Simulation summary

Ba2HgTe2 (P4/nmm) / r2SCAN+rVV10, harmonic / lowest zone-center optical phonon frequency from r2SCAN (imaginary modes shown as negative) 21 1/cm / ω_max(Γ) (r2SCAN, no LO-TO splitting) 114 1/cm / r2SCAN frequency of the softest cell-doubling mode (imaginary shown as negative) 9 1/cm / most negative vibrational frequency with the r2SCAN meta-GGA (0 if all frequencies are real) 0 1/cm / ω_max (r2SCAN) 138 1/cm / average phonon frequency (r2SCAN) 71 1/cm
Ba3FeW2O12 (C2/c) / DFT-r2SCAN / incompressibility 64 GPa
Cs2Mg2W3O12 (P213) / DFT-r2SCAN / volume per atom 17.1 Å³ per atom; vs experiment: volume 16.94 Å³/atom (296 K, diffraction)
ZnSi2N2 (Pbca) / DFT-r2SCAN / incompressibility 40 GPa